DFT results

r2SCAN predicts that orthorhombic ordered ZnTe0.75Se0.25 (No. 31) has a bulk modulus B of 53 GPa.
r2SCAN gives 2H-BaMnO3 (No. 194) a bulk modulus B of 94 GPa.
r2SCAN+rVV10 gives rhombohedral Cd9Br16 (No. 148) a bulk modulus B of 42 GPa.
r2SCAN+rVV10 predicts that rhombohedral NaCd2InS4 (No. 155) has a bulk modulus B of 24 GPa.
Measurements on CuGeO3 (Pmma) find a bulk modulus of 40 GPa. r2SCAN+U gives orthorhombic CuGeO3 a bulk modulus B of 52 GPa.
r2SCAN predicts that cubic Ba3Sc2Ir2O12 (No. 224) has a bulk modulus B of 156 GPa.
r2SCAN predicts that hexagonal WRu3 (No. 194) has a bulk modulus B of 335 GPa.
r2SCAN predicts that cubic MgCo2Ga (No. 225) has a bulk modulus B of 100 GPa.
r2SCAN predicts that orthorhombic Cu4Mn3FeIn8O20 (No. 25) has a bulk modulus B of 166 GPa.
r2SCAN gives tetragonal Fe5Sn7 (No. 107) a bulk modulus B of 65 GPa.
r2SCAN+U+rVV10 gives Mn3Si6O16 (P-1) a bulk modulus B of 71 GPa.
r2SCAN gives orthorhombic TiCrGe (No. 62) a bulk modulus B of 116 GPa.
PBEsol predicts that orthorhombic CoNi (No. 62) has a bulk modulus B of 238 GPa.
As measured, SiO2 (amorphous, fused quartz) has a bulk modulus of 36.4 GPa (ultrasonic). r2SCAN+rVV10 predicts that cubic SiO2 (No. 217) has a bulk modulus B of 20 GPa.
r2SCAN+rVV10 gives orthorhombic Rb2PtCr2Se4 (No. 69) a bulk modulus B of 25 GPa.
r2SCAN+U gives tetragonal Mn7CrO8 (No. 131) a bulk modulus B of 120 GPa.
r2SCAN predicts that tetragonal FeRuO4 (No. 109) has a bulk modulus B of 187 GPa.
r2SCAN gives anti-NiAs-type RhB a bulk modulus B of 295 GPa.
r2SCAN predicts that orthorhombic LiMnSi2B12 (No. 62) has a bulk modulus B of 176 GPa.
r2SCAN predicts that Th3SeS2 (Immm) has a bulk modulus B of 117 GPa.
r2SCAN+rVV10 predicts that orthorhombic RbH2SeI (No. 51) has a bulk modulus B of 8 GPa.
r2SCAN gives tetragonal Ba2Fe3PdAs4 (No. 132) a bulk modulus B of 63 GPa.
r2SCAN gives hexagonal Mn3Co2Ge3 (No. 193) a bulk modulus B of 140 GPa.
r2SCAN gives TiAu2 (I4/mmm) (no spin) a bulk modulus B of 170 GPa.
r2SCAN+U gives orthorhombic Fe2MoO6 (No. 41) a bulk modulus B of 107 GPa.
r2SCAN gives tetragonal Fe4Co3Ni (No. 123) a bulk modulus B of 196 GPa.
r2SCAN+U gives triclinic Zn2V4O9 (No. 2) a bulk modulus B of 203 GPa.
When FeO(OH) (Pmn21) is measured, the bulk modulus is 135 GPa (synchrotron X-ray diffraction). r2SCAN+U gives ε-FeO(OH) a bulk modulus B of 145 GPa.
r2SCAN gives tetragonal LiCo4Mn5Al5P5N20 (No. 82) a bulk modulus B of 186 GPa.
r2SCAN predicts that Hf3Cr2GaN (Fd-3m) has a bulk modulus B of 146 GPa.
r2SCAN gives MnPtS4 (Imma) a bulk modulus B of 54 GPa.
r2SCAN gives monoclinic Ba2Sm2MnFe2ScO11 (No. 4) a bulk modulus B of 139 GPa.